{"compound": "Heusler Pd2LiGe", "space_group": "Fm-3m", "method": "PET-MAD-S 1.6 (machine-learned potential)", "volume per atom [Å3/atom]": 13.7}
{"compound": "cubic ordered K0.25Li0.75F", "space_group": "Pm-3m", "method": "r2SCAN", "volume per atom [Å3/atom]": 12.3}
{"compound": "rhombohedral ordered Mg0.5Zn0.5O", "space_group": "R-3m", "system": "+1.5% (0001) biaxial strain", "method": "PW91", "calculated smallest valence-to-conduction band gap at the same k-point [eV]": 2.919, "measured": "Mg0.5Zn0.5O (alloy, P63mc): band gap 4.5 eV (film)"}
{"compound": "FeAs2", "space_group": "Pnnm", "system": "-3% uniaxial strain along [100]", "method": "PBEsol", "remark": "doubtful: the gap is so narrow that the bands may be inverted", "electron band mass [m_e]": 1.77}